First-principles data

Formula & Space group & Theory & Remark & Calculated band gap [eV] & measured \\
\hline
Co8S9Cl60 & P3 & r2SCAN & - & 1.67 & - \\
Cl4OsSc4 & C2/c & HSE06 & - & 1.41 & - \\
CaPd2Ti5 & P4/mmm & r2SCAN & - & 0.00 & - \\
BLiO2 & Cmc2_1 & HSE06 & - & 9.02 & BLiO2 (P21/c): optical gap = 7.56 eV (vacuum-UV transmission cutoff) \\
AlInO4Si & P2_1/c & r²SCANh & - & 3.11 & - \\
tetragonal O3SrTi & I4/mcm & HSE06 & - & 3.39 & band gap = 3.22 eV (perovskite, single crystal, 8 K, photoluminescence) \\
F6LiSb & R-3 & HSE06 & - & 7.76 & - \\
Ac3Na3S4Se2 & P-3m1 & HSE06 & - & 3.33 & - \\
Hg3(SCN)Cl2 & I4/mmm & HSE06 & - & 2.96 & - \\
AcGaO6Te & P312 & HSE06 & - & 4.83 & - \\
BaCdPt & F-43m & r²SCAN+rVV10 & - & 0.00 & - \\
HHfZr & Cmme & r2SCAN & - & 0.00 & - \\
TlZn2(BO3)Br2 & R3 & HSE06 & - & 4.49 & - \\
HfO6Sr2Zr & P2_1/c & GW (G₀W₀@r²SCAN) & - & 6.13 & - \\
O4RhV & Cmcm & r2SCAN & - & 0.77 & - \\
NbNdO6Ti & P2_1/c & HSE06 & 4f levels left out & 4.38 & - \\